Calculated properties

AM05 predicts that In₄Al₄P₄Sb₃As (R3m) has an average volume per atom of 26.5 Å³/atom.
PET-OMat-S (machine-learned potential) gives Fe6CoPt (P4/mmm) (+0.8% biaxial strain in the (100) plane) an average volume per atom of 12.5 Å³/atom.
PET-OMat-S (machine-learned potential) gives Co₂NiIn₃ (P3̄m1) an average volume per atom of 15.4 Å³/atom.
PBE gives SnGeSb₂TeSe₄ (Cm) an average volume per atom of 29.5 Å³/atom.
rigid-ion Morse (force field) predicts that TiGe₂O₆ (C2) (-2% biaxial strain in the (010) plane) has an average volume per atom of 16.8 Å³/atom.
PET-MAD-S 1.6 (machine-learned potential) gives Zr10Al6O (P-31m) an average volume per atom of 19.5 Å³/atom.
PBEsol predicts that Au2CuSn3 (P-3m1) (-0.75% uniaxial strain along [0001]) has an average volume per atom of 21.0 Å³/atom.
LDA predicts that LaScO₃ (lanthanum scandium oxide) (R3̄c) has an average volume per atom of 12.7 Å³/atom. As measured, LaScO3 (Pnma) has a volume of 13.31 Å³/atom (diffraction).
PBE+D3 predicts that CuCNSe (R3m) has an average volume per atom of 19.6 Å³/atom.
PET-OMAD-S (machine-learned potential) predicts that Ti₂TaMoSi₄ (Pmm2) (-1.5% biaxial strain in the (001) plane) has an average volume per atom of 14.5 Å³/atom.
PET-OMAD-S (machine-learned potential) predicts that TiW₃C₂N₂ (P3m1) (+0.8% uniaxial strain along [1-100]) has an average volume per atom of 10.2 Å³/atom.
PET-OMat-S (machine-learned potential) predicts that MnAl (manganese aluminum) (Pm3̄m) (remark: not the ground state) has an average volume per atom of 12.7 Å³/atom.
SevenNet-l3i5 (machine-learned potential) predicts that In₂CuSn (P3m1) (remark: doubtful: it relaxed to a cell whose proportions differ from the given one's by over 8%) has an average volume per atom of 23.7 Å³/atom.
PBE predicts that TaMoSi₂ (R3̄m) has an average volume per atom of 16.4 Å³/atom.
PBE predicts that Sc3Al2N5 (R-3m) has an average volume per atom of 10.3 Å³/atom.
PBE+D3(BJ) predicts that Pt₃SSe₅ (P3m1) (-1% uniaxial strain along [11-20]) has an average volume per atom of 19.3 Å³/atom.
PBE predicts that Fe3Ni2 (C2/m) (-2.25% uniaxial strain along [001]) has an average volume per atom of 11.3 Å³/atom.
Tersoff (force field) gives GeSi13 (R3m) (+2% biaxial strain in the (0001) plane) an average volume per atom of 20.8 Å³/atom.
PBE gives TlNbCGe (R3m) an average volume per atom of 21.7 Å³/atom.
PBEsol predicts that Sc₃AlIn₂N₆ (P31m) has an average volume per atom of 13.7 Å³/atom.
PET-OMat-S (machine-learned potential) gives rutile titania (P4₂/mnm) an average volume per atom of 10.7 Å³/atom. Experiment gives it a volume of 10.40 Å³/atom (diffraction).
LDA predicts that Hg₃CdS₂Te₂ (P4/mmm) (at 1.5 GPa) has an average volume per atom of 23.1 Å³/atom.
LDA gives filled skutterudite LaFe₄P₁₂ an average volume per atom of 13.5 Å³/atom. When LaFe4P12 (Im-3) is measured, the volume is 14.13 Å³/atom (diffraction).
PET-OMat-S (machine-learned potential) predicts that RuCoPdSi6 (I4mm) (+2.4% biaxial strain in the (110) plane) has an average volume per atom of 15.0 Å³/atom.